DFT results

Crystal & Space group & System & measured & Method & Result \\
\hline
monoclinic TiWO$_4$ & P2$_1$/c, #14 & - & - & DFT (r2SCAN) & mass per unit volume 7.49 g/cm³; signed distance to the hull of all other phases (positive above) 88 meV/atom; atomization energy per atom 6.63 eV/atom; electronic DOS g(E$_F$) 0.13 per eV per atom \\
rhombohedral Sc$_5$Hf$_2$C$_2$N$_5$ & R$\bar{3}$m, #166 & non-spin-polarized & - & DFT (r2SCAN) & atomic volume 11.8 Å3/atom \\
monoclinic Ac$_2$CoInO$_6$ & C2/m, #12 & - & - & r²SCAN+U & net magnetization 0.00 μB per atom \\
orthorhombic ErSCl & Pmmn, #59 & - & - & DFT-PBE & atomic volume 30.3 Å3/atom \\
monoclinic UNbO$_4$(OH)$_2$ & Pc, #7 & - & - & r²SCAN+rVV10 & net magnetization 0.00 μB per atom \\
monoclinic lithium manganese oxide (LiMn$_2$O$_4$) & P2/m, #10 & - & LiMn2O4 (Fd-3m): volume = 10.01 Å³/atom (diffraction) & r²SCAN+U & atomic volume 10.8 Å3/atom \\
trigonal vanadium monoxide (VO) & P3m1, #156 & - & VO (Fm-3m): volume = 8.57 Å³/atom (diffraction) & r²SCAN+U & atomic volume 10.2 Å3/atom \\
monoclinic LiCuNbBr$_7$ & C2, #5 & - & - & hybrid DFT (HSE06) & theoretical smallest valence-to-conduction band separation at the same k-point 1.04 eV \\
orthorhombic TaNiGe & Pnma, #62 & - & - & DFT (r2SCAN) & heat of formation -0.45 eV/atom \\
monoclinic CuMnSbO$_6$ & C2/m, #12 & - & - & DFT (r2SCAN) & net magnetization 0.00 μB per atom \\
gamma-triphosphorus pentanitride & - & - & density = 3.65 g/cm³ (γ) & DFT-PBE & mass per unit volume 3.49 g/cm³; atomization energy per atom 4.77 eV/atom \\
monoclinic NiZn$_{11}$Ga$_2$ & C2/m, #12 & - & - & DFT (r2SCAN) & mass per unit volume 7.50 g/cm³; atomization energy per atom 1.91 eV/atom; electronic DOS g(E$_F$) 0.245 per eV per atom \\
orthorhombic LaO(O$_2$) & Cmcm, #63 & - & - & DFT (r2SCAN) & mass per unit volume 5.76 g/cm³; signed distance to the hull of all other phases (positive above) 60 meV/atom; atomization energy per atom 5.42 eV/atom \\
Heusler ScPt$_2$Al & - & - & - & DFT (r2SCAN) & mass per unit volume 11.98 g/cm³; signed distance to the hull of all other phases (positive above) 80 meV/atom; atomization energy per atom 5.93 eV/atom; electronic DOS g(E$_F$) 0.42 per eV per atom \\
orthorhombic K$_2$PtS$_2$ & Immm, #71 & - & - & r²SCAN+rVV10 & net magnetization 0.00 μB per atom \\
Nb2N & Pnnm & no spin & Nb2N (hexagonal, P63/mmc): density = 8.31 g/cm³ (theoretical density) & DFT (r2SCAN) & mass per unit volume 8.22 g/cm³; atomization energy per atom 6.90 eV/atom; electronic DOS g(E$_F$) 0.457 per eV per atom \\